Calculated properties

Q: What does MS2 give for MgHgS2 (space group P-4m2) (-3% uniaxial strain along [001], other dimensions held)?
A: The calculated band gap is 1.56 eV.

Q: What does PET-OMAD-S+D3(BJ) (machine-learned potential) give for marcasite-type ruthenium diarsenide (space group Pnnm, No. 58)?
A: The volume is 16.1 Å³/atom.
Experimentally, it has a volume of 16.61 Å³/atom (diffraction).

Task: estimate the PBEsol+D3(BJ) result for cesium auride (space group Pm3̄m, No. 221) ((001) plane strained biaxially by -0.5%).
Answer: volume 32.9 Å³/atom
When unstrained CsAu (Pm-3m) is measured, the volume is 38.71 Å³/atom (diffraction).

Q: What does vdW-DF2 give for Pt₇Sb (space group Fm3̄m, No. 225)?
A: The calculated band gap is 0.00 eV.